ordered Mg0.5Zn0.5O in R-3m, No. 166
functional: PBE+D3(BJ)
remark: doubtful: it includes the strain energy of another functional's geometry
E_f: -2.08 eV atom⁻¹

rutile germanium(IV) oxide, -2% [100] uniaxial strain
functional: DFT-LDA
theoretical lowest direct band-gap energy E_dir: 2.081 eV
experiment: unstrained GeO2 (rutile, P42/mnm): band gap = 4.68 eV

LuTaO4 in P-4m2, at 15 GPa
functional: DFT (PBEsol)
lowest optical-branch frequency at the BZ center (negative for an imaginary mode): -92.80 cm-1

ScSbSeSTe, nanosheet, -1% in-plane biaxial strain
functional: DFT-LDA
theoretical lowest direct band-gap energy E_dir: 1.408 eV

monoclinic caustic soda, +2% (001) biaxial strain, out-of-plane dimension fixed
functional: DFT (PBE)
electron effective mass m*: 0.49 m0

ordered Ge0.1875Si0.8125 in Cm, No. 8, ε_biax = +0.8% in the (001) plane
functional: DFT (PBE)
V/N: 21.3 Å³ per atom

In2AsN in P-4m2, -3% biaxial strain in the (001) plane
functional: vdW-DF
mean density of states in a window of roughly ±0.2 eV centred on EF: 0.213 states/eV per atom
average Fermi velocity: 3.119 10⁵ m/s
strain energy Es: 11.27 meV atom⁻¹
⟨σ∥⟩ (tension positive): -2.593 GPa

NaSbTe2 in R-3m, No. 166, +3.6% [0001] uniaxial strain
functional: DFT (PBEsol)
V/N: 31.4 Å³ per atom

WFeSr3O7 in I4mm, No. 107
functional: DFT (PBE)
remark: doubtful
mean density of states in a window of roughly ±0.4 eV centred on EF: 0.337 states/eV per atom
spin polarization near the Fermi level: -43.73 %

SnGeSi2O8 in P2/m, No. 10
functional: DFT (PBE)
shortest Sn nearest-neighbour distance: 2.015 Å
longest Sn bond length in the first coordination shell: 2.106 Å

Mn2Tl3V3O14 in P31m
functional: r2SCAN meta-GGA
maximum local spin moment: 1.630 μB

Zr2Si3C3Sn2 in P3m1, No. 156, using the Ge2Si3C3Sn2 cell parameters
functional: PW91
mean density of states in a window of roughly ±0.2 eV centred on EF: 0.489 states/eV per atom

WS2 (tungsten(IV) sulfide) in P42/mnm, No. 136
functional: DFT-LDA
E_f: -0.64 eV atom⁻¹
experiment: WS2 (P63/mmc): formation enthalpy = -259.4 kJ/mol, or -0.8962 eV/atom (thermochemical tables)

Lu3NTe3 in P-62m, No. 189
functional: DFT (PBE)
V/N: 27.3 Å³ per atom

ZnGeN2 (zinc germanium dinitride) in P3m1, No. 156
functional: DFT (PBEsol)
volumetric mass density: 5.981 g/cc
average nearest-neighbor distance: 1.874 Å
lattice parameter a: 3.172 Å
cell length c: 5.289 Å
smallest separation between any zinc atom and another atom: 1.962 Å

NbTaN in Cm, No. 8
functional: DFT (PBEsol)
E_f: -1.09 eV atom⁻¹